Computed values

Crystal & Symmetry & Case & experimental value & Theory & Remark & Result \\
\hline
TiSn₂O₆ & #136 & N_O center (site 2 of 2), substitution level 1/24 & - & r2SCANh & - & calculated widest gap near the Fermi level 2.760 eV; calculated gap between filled and empty levels 2.760 eV; net spin moment of the cell 1 μB; largest spin moment on one atom 0.771 μB \\
Ga₂Se₃ & #12 & neutral V_Se center (site 1 of 3), calculated in a cell of 30 atoms & undoped Ga2Se3 (β, Cc): band gap = 1.98 eV (300 K, electrical) & DD-r2SCANH & - & calculated widest gap near the Fermi level 1.871 eV; calculated gap between filled and empty levels 1.871 eV \\
Mg2Ga3AlO8 & C2/m & neutral Ga vacancy (6-fold site), 28-atom cell & - & HSE06 hybrid DFT & - & calculated widest gap near the Fermi level 2.719 eV; calculated gap between filled and empty levels 0.000 eV; net spin moment of the cell 3 μB; largest spin moment on one atom 0.588 μB \\
antifluorite Mg₂Ge & - & - & band gap = 0.57 eV (optical indirect gap) & HSE06 hybrid DFT & - & calculated widest gap near the Fermi level 0.528 eV; calculated gap between filled and empty levels 0.528 eV \\
BeCdGeO₄ & #82 & Pb_Ge center, substitution level 1/5 & - & GW (G0W0 from r2SCAN) & - & calculated widest gap near the Fermi level 3.621 eV; calculated gap between filled and empty levels 3.621 eV \\
Sc2In3AlN6 & Pmm2 & neutral Sc-on-In antisite (site 3 of 3), 48-atom cell & - & DD-r2SCANH & - & calculated widest gap near the Fermi level 2.399 eV; calculated gap between filled and empty levels 2.399 eV \\
HfTi₂Pt₄Sb₄ & #121 & - & - & HISS & - & calculated widest gap near the Fermi level 1.480 eV; calculated gap between filled and empty levels 1.480 eV \\
K₄Ta₃NbO₁₂ & #166 & Sr_K center (site 1 of 2), substitution level 1/8 & - & DFT (PBEsol) & - & calculated widest gap near the Fermi level 2.106 eV; calculated gap between filled and empty levels 0.000 eV \\
Ba₂OFAt & #12 & neutral V_Ba center (5-fold site), calculated in a cell of 30 atoms & - & DD-r2SCANH & - & calculated widest gap near the Fermi level 2.428 eV; calculated gap between filled and empty levels 1.949 eV; net spin moment of the cell 2 μB; largest spin moment on one atom 0.913 μB \\
ordered ZnS₀.₁₂₅Te₀.₈₇₅ & #160 & neutral V_Zn center (site 8 of 8), calculated in a cell of 48 atoms & - & DFT (PBEsol) & - & calculated widest gap near the Fermi level 0.604 eV; calculated gap between filled and empty levels 0.000 eV \\
BaAg₂SnS₂Se₂ & #5 & Te_Se center, substitution level 1/8 & - & HSE06 hybrid DFT & - & calculated widest gap near the Fermi level 1.196 eV; calculated gap between filled and empty levels 1.196 eV \\
Al₃P₂As & #115 & neutral Al_As center, calculated in a cell of 48 atoms & - & HSE06 hybrid DFT & doubtful: a missing or small moment may come from starting with too little spin, or none & calculated widest gap near the Fermi level 0.345 eV; calculated gap between filled and empty levels 0.000 eV; net spin moment of the cell 0.000 μB; largest spin moment on one atom 0.000 μB \\
chalcopyrite ZnGeP₂ & - & Pb_Ge center, Pb doping level: 25% & undoped ZnGeP2 (chalcopyrite, I-42d): band gap = 2.2 eV (0 K, direct) & r2SCANh & - & calculated widest gap near the Fermi level 1.476 eV; calculated gap between filled and empty levels 1.476 eV \\
ZnVO₃ & #63 & - & - & DD-PBE0 & doubtful & calculated widest gap near the Fermi level 4.067 eV \\
Ba₃Fe₂O₅Br₂ & #199 & N_O center (4-fold site), substitution level 1/10 & - & PBE0 & not the ground state & calculated widest gap near the Fermi level 3.355 eV; calculated gap between filled and empty levels 3.355 eV; net spin moment of the cell 19 μB; largest spin moment on one atom 4.109 μB \\
In₂AlAs₃ & #6 & Fe_Al center (site 1 of 2), substitution level 1/4 & - & HSE06 hybrid DFT & - & calculated widest gap near the Fermi level 0.617 eV; calculated gap between filled and empty levels 0.617 eV; net spin moment of the cell 5 μB; largest spin moment on one atom 3.842 μB \\
cubic MgO₂ & - & Ru_Mg center, substitution level 1/8 & MgO2 (Pa-3): optical gap = 4.41 eV (nanostructure, UV-Vis absorption) & revTPSS & doubtful & calculated widest gap near the Fermi level 0.726 eV \\
Ag₃PS₄ & #31 & - & band gap = 2.43 eV (powder, diffuse reflectance) & DFT (PBEsol) & - & calculated widest gap near the Fermi level 1.025 eV; calculated gap between filled and empty levels 1.025 eV \\
In₅Ga₃Se₇S & #1 & Si_Ga center (site 2 of 3), substitution level 1/6 & - & r2SCAN+D3(BJ) & - & calculated widest gap near the Fermi level 0.564 eV; calculated gap between filled and empty levels 0.000 eV \\
TiVO4 & P21/m & Br substituting for O (site 4 of 4), 1 in 16 & - & HISS & doubtful & calculated widest gap near the Fermi level 3.373 eV \\
BaSrSe2O8 & R-3 & N substituting for O (4-fold site), 3.12% N & - & HSE06 hybrid DFT & doubtful & calculated widest gap near the Fermi level 2.929 eV \\
SrCaPI & #160 & neutral V_Sr center, calculated in a cell of 28 atoms & - & DD-r2SCANH & - & calculated widest gap near the Fermi level 1.532 eV; calculated gap between filled and empty levels 1.081 eV; net spin moment of the cell 2 μB; largest spin moment on one atom 0.243 μB \\
GeBi₄Te₇ & #164 & Pt_Bi center (site 2 of 2), substitution level 1/12 & undoped GeBi4Te7 (P-3m1): band gap = 0.21 eV (powder, temperature dependence of resistivity in the intrinsic region) & HSE06 hybrid DFT & - & calculated widest gap near the Fermi level 0.418 eV; calculated gap between filled and empty levels 0.000 eV; net spin moment of the cell 1 μB; largest spin moment on one atom 0.302 μB \\
Cs₂KRhCl₆ & #225 & neutral V_Cs center, calculated in a cell of 40 atoms & - & DFT-LDA & - & calculated widest gap near the Fermi level 1.455 eV; calculated gap between filled and empty levels 0.000 eV \\